Simulation summary

| formula | space group | case | method | remark | computed E<sub>g</sub> [eV] | lab value |
|---|---|---|---|---|---|---|
| MoGeSi | Cmmm | - | DFT (PBE) | - | 0.00 | - |
| theophrastite (H<sub>2</sub>NiO<sub>2</sub>) | - | - | HSE03 | - | 4.48 | optical gap 3.7 eV (approximate, p-type, discharged electrode material, optical absorption) |
| AuGaGeTe2Se2 | C2 | - | DFT (r2SCAN) | - | 0.59 | - |
| InGaS2 | R3m | sheet, 1 layer | HSE06@PBE | - | 2.83 | - |
| scandium nitride (ScN) | - | (001)-cut slab, approximately 11 Å thick, with Ti on the outermost Sc sites | revPBE | - | 0.00 | - |
| stishovite (SiO2) | P42/mnm | (110) surface, 5.9 Å film | HSE06@PBE | - | 6.16 | bulk SiO2 (P42/mnm): optical gap 8.75 eV (single crystal, 290 K, optical absorption threshold) |
| Li2Ga2Se3S | Cm | (010) surface, 3.9 Å film | DFT (PBEsol) | - | 2.76 | - |
| (11-20) LiNiOS surface | No. 156 | d<sub>slab</sub> = 6.0 Å | r²SCAN+rVV10 | doubtful: so small a gap may close between the k-points | 0.05 | - |
| Sn<sub>3</sub>PbF<sub>8</sub> | No. 221 | - | DFT (PBEsol) | - | 3.16 | - |
| RuO2 | P42/mnm | - | WC | - | 0.00 | band gap 0 eV (rutile, metallic, no gap) |
| (010) calcium carbide-II surface | No. 15 | d<sub>slab</sub> = 4.1 Å | HSE06@PBE | - | 4.83 | - |
| cotunnite (PbCl2) | Pnma | - | HSE06@PBE | - | 4.76 | band gap 4.88 eV (orthorhombic, 298 K) |
| α-molybdenum trioxide | - | 2D sheet, 1-layer-thick film | vdW-DF-cx | - | 1.55 | bulk MoO3 (Pnma): band gap 2.9 eV (direct) |
| (010) In<sub>2</sub>AlAs<sub>2</sub>Sb surface | No. 44 | d<sub>slab</sub> = 8.7 Å | DFT (PBEsol) | - | 0.67 | - |
| (11-20) ordered Sc<sub>0.75</sub>Al<sub>0.25</sub>N surface | No. 166 | d<sub>slab</sub> = 6.2 Å | rev-vdW-DF2 | - | 1.15 | - |
| ordered Ba<sub>0.5</sub>Sr<sub>0.5</sub>CdAs<sub>2</sub>O<sub>7</sub> | No. 1 | - | HSE06@PBE | - | 4.34 | - |
| (100) In<sub>2</sub>AlAs<sub>3</sub> surface | No. 119 | d<sub>slab</sub> = 4.3 Å | PBE0@PBE | - | 2.90 | - |
| Cs<sub>2</sub>AgInBrCl<sub>5</sub> | No. 107 | - | hybrid DFT (HSE06) | - | 2.00 | - |
| (010) AlBNP surface | No. 8 | d<sub>slab</sub> = 4.6 Å | DFT (PBEsol) | - | 0.00 | - |
| ordered AlTe<sub>0.25</sub>Se<sub>0.375</sub>S<sub>0.375</sub> | No. 156 | - | PBE+D3(BJ) | - | 0.56 | - |
| (11-20) ordered In<sub>0.5</sub>Al<sub>0.5</sub>N surface | No. 156 | d<sub>slab</sub> = 10.0 Å | hybrid DFT (HSE06) | - | 2.01 | In0.5Al0.5N (alloy, wurtzite, P63mc): optical gap 2.56 eV (film, sputtered on sapphire, degenerate n-type 10^20-10^21 cm-3, Burstein-Moss shifted) |
| GST124 (GeSb<sub>2</sub>Te<sub>4</sub>) | No. 160 | 2D sheet, 1-layer-thick film | hybrid DFT (HSE06) | - | 0.64 | - |
| alpha-GeTe | R3m | (11-20) surface, 8.5 Å film | DFT (PBEsol) | - | 0.59 | bulk GeTe (distorted rock salt, R3m): band gap 0.6 eV |
| magnesium oxide (MgO) | - | (110)-cut slab, ≈8-Å-thick layer | HSE06@PBE | - | 4.49 | - |
| (110) SnPbS<sub>2</sub> surface | No. 123 | d<sub>slab</sub> = 14.6 Å | DFT (PBE) | doubtful: so small a gap may close between the k-points | 0.03 | bulk SnPbS2 (Pnma): optical gap 1.05 eV |
| Na<sub>12</sub>Au<sub>2</sub>CuAgO<sub>8</sub> | No. 38 | - | HSEsol | - | 2.94 | - |
| (110) chalcopyrite silver gallium sulfide surface | No. 122 | d<sub>slab</sub> = 7.9 Å | HSE06@PBE | - | 2.87 | bulk AgGaS2 (chalcopyrite, I-42d): band gap 2.6 eV (direct, approximate) |
| Cd2P3I | C2/c | - | r²SCAN+rVV10 | - | 1.39 | band gap 1.74 eV (powder) |
| ordered ZnIn<sub>0.5</sub>AlGa<sub>0.5</sub>O<sub>4</sub> | No. 8 | - | HSE06@PBE | - | 3.59 | - |
| hawleyite (cadmium sulfide) | - | - | revPBE+D3(BJ) | - | 1.23 | band gap 2.5 eV (β, zincblende) |
| polar orthorhombic hafnium oxide | No. 29 | - | HSE06@PBE | - | 6.30 | HfO2 (amorphous): band gap 5.7 eV (electron energy loss spectroscopy) |
| (001) rutile vanadium dioxide surface | No. 136 | d<sub>slab</sub> = 4.3 Å | DFT (r2SCAN) | - | 0.24 | bulk VO2 (P21/c): band gap 0.6 eV (298 K) |